How well do first-principles methods describe antiperovskite Mn3IrN (Pm-3m)?

Volume: lab: 11.98 Å³/atom (diffraction) | calculated: DFT (r2SCAN) 12.14 Å³/atom